DFT results

* Ir2NiGa in Fm-3m, Mn substituting for Ir, 1 in 16: r2SCAN+rVV10 energy of substitution -0.79 eV
* Pt2W in Immm, Si_W defect, substituted fraction x = 1/9: AM05 (remark: doubtful: it includes the strain energy of another functional's geometry) energy of substitution 0.29 eV
* Fe2MgSc3 in P4/mmm, (110) facet, thickness t = 8.8 Å: DFT (r2SCAN) magnetic moment 0.51 μB/atom
* AlIn3Pd4 in R3, Cd_In defect, substituted fraction x = 1/12: hybrid DFT (HSE06) density of states N(E) averaged over approximately E_F ± 0.4 eV 0.289 states/eV per atom
* beta-gallium selenide, Ni_Se defect, substituted fraction x = 1/16: HSEsol calculated largest gap near E_F 1.077 eV, calculated occupied-unoccupied gap 1.077 eV [observed: undoped GaSe (P63/mmc): band gap 2.0 eV]
* GaLa3MnS7 in P63: B1WC (remark: not the ground state) magnetic moment 0.42 μB/atom
* Al3CaPt in Fmm2: hybrid DFT (HSE06) volume per atom 19.7 Å3/atom
* FeNi3B2 in C2, Zn substituting for Ni (next to 4 B, 4 Fe and 7 Ni), 16.7% Zn: PBEsol+DMFT largest screened d-shell local moment in the paramagnetic phase 1.145 Bohr magnetons, maximum instantaneous local moment of a d shell 1.995 Bohr magnetons
* Y3GaAl3N7 in Cm: mBJ (remark: doubtful) directionally averaged hole effective mass (harmonic mean) 3.640 mₑ
* AsSe2 in C2/m: HSE06+D3 calculated lowest direct band-gap energy E_dir 1.661 eV
* AlO6TaTi in P42nm, neutral V_Al defect, 36 atoms per supercell: DFT (r2SCAN) (remark: doubtful: the moment doesn't fit the electron count, so bands are partly filled on this k-mesh) calculated largest gap near E_F 2.436 eV, calculated occupied-unoccupied gap 0.000 eV
* Al2As2GaInP2 in Cm: PET-OMat-S+D3(BJ) (machine-learned potential) enthalpy of formation -0.35 eV atom⁻¹
* Au3Bi2Cd5Pd8 in Cm: MACE-MPA-0 (machine-learned potential) bulk modulus B 97 GPa
* Ir5V in Cmmm, (010) facet, thickness t = 11.4 Å: hybrid DFT (HSE06) (remark: doubtful: it includes the strain energy of another functional's geometry) surface formation energy 3.03 J/m²
* CNNb2 in P-6m2: LAK density of states N(E) averaged over approximately E_F ± 0.4 eV 0.377 states/eV per atom
* InScZn in P63mc, (11-20) facet, thickness t = 6.7 Å: DFT (r2SCAN) WF 4.33 eV